Compound & Symmetry & System & observed & Functional & Remark & Result \\
\hline
TaPt$_{3}$ & Pm$\bar{3}$m & - & TaPt3 (Pmmn): volume = 15.39 Å³/atom (diffraction) & PBEsol & - & volume 15.4 Å³/atom \\
TiIrCoAl & F$\bar{4}$3m & P = 16 GPa & - & WC & doubtful: the average over energy may be far from the value at the Fermi level itself, and can even change the other way & density of states within about 0.2 eV of the Fermi level 0.415 states/eV per atom; spin polarisation near the Fermi level 56.31 % \\
YNiSb & F$\bar{4}$3m & - & volume = 20.96 Å³/atom (diffraction) & LDA & - & volume 19.9 Å³/atom \\
CdZn$_{2}$Te$_{3}$ & Cc & biaxially strained by -1.5% in the (001) plane & - & PBEsol & doubtful & static permittivity 11.5 \\